Simulation summary

With PBEsol, we obtain for hexagonal diamond Si (space group No. 194) a volume of 20.0 Å³ per atom. Experiment gives Si (Fd-3m) a volume of 20.02 Å³/atom (diffraction).
Calculations on rhombohedral InGaAl2Se6 (space group No. 146) with PET-OMAD-S (machine-learned potential) yield a volume of 21.8 Å³ per atom.
With GFN1-xTB (tight binding), we obtain for cubic Ge3C5 (space group No. 215) a volume of 10.4 Å³ per atom.
Calculations on orthorhombic Mo2Fe (space group No. 69) with EAM (force field) yield a volume of 14.4 Å³ per atom.